trigonal Fe$_5$MnSe$_6$ in P$\bar{3}$m1 (+1.2% biaxial strain in the (0001) plane) was studied in MACE-MPA-0 (machine-learned potential), where its strain energy per atom equals 1.634 meV/atom and its mean in-plane stress σ$_∥$ (positive = tensile) equals 1.279 GPa.
Within AM05, Sr2ZrSnO6 in I4/m (remark: doubtful: it includes the strain energy of another functional's geometry) is found to have an energy difference ΔE with respect to the P4/mbm phase of -9.88 meV/atom.
Within DFT-LDA, a sheet of BiInBr6 (+2.4% biaxial strain in its plane) is found to have a strain energy per atom of 3.669 meV/atom and a mean in-plane 2D stress (positive = tensile) of 0.450 N/m.
trigonal ordered In$_{0.5}$Ga$_{0.5}$N in P3m1 (-3% uniaxial strain along [1-100]) was studied in HSE06@PBE, where its calculated bandgap energy equals 1.01 eV. Experiment gives In0.5Ga0.5N (alloy, wurtzite, P63mc) a band gap of 1.75 eV (film, 295 K, optical absorption).
trigonal ordered CuGa$_{0.5}$In$_{0.5}$O$_2$ in P$\bar{3}$m1 was studied in GGA-PBEsol (remark: without LO-TO splitting), where its highest optical phonon frequency at Γ equals 724 cm⁻¹.
K3Sb in P63/mmc was studied in r²SCAN, where its effective mass of electrons equals 0.17 m₀.
W4Cr in R-3m (-2% biaxial strain in the (11-20) plane) was studied in GGA-PBE, where its cell volume per atom equals 15.0 Å^3/atom.
monoclinic ordered Sc$_{0.5}$Al$_{0.5}$N in C2/m (-3% uniaxial strain along [001]) was studied in PET-OMat-S (machine-learned potential), where its strain energy per atom equals 10.54 meV/atom and its axial stress under uniaxial loading (tensile positive) equals -11.35 GPa.
A sheet of WSeTe (+4.8% biaxial strain in its plane) was studied in r²SCAN (remark: without LO-TO splitting), where its highest optical phonon frequency at Γ equals 265 cm⁻¹.
Within GLLB-SC, monoclinic MgGeO$_2$ in C2/m (at 20 GPa) (remark: doubtful: the k-points may have missed a band edge, or a crossing of bands) is found to have an effective mass of electrons of 0.56 m₀.
FeAl2F9 in P-3m1 (+1% biaxial strain in the (0001) plane) was studied in GGA-PBE, where its cell parameter a equals 5.342 angstrom, its c equals 6.438 angstrom, its mass per unit volume equals 2.930 g/cm³, its average nearest-neighbor distance equals 1.847 angstrom, its shortest Fe nearest-neighbour distance equals 1.958 angstrom and its maximum distance from Fe to its first-shell neighbors equals 1.958 angstrom.
monoclinic Hg$_3$S$_2$Te in C2 (C2 order with 13% unlike pairs) was studied in DFT-LDA, where its cell volume per atom equals 23.3 Å^3/atom.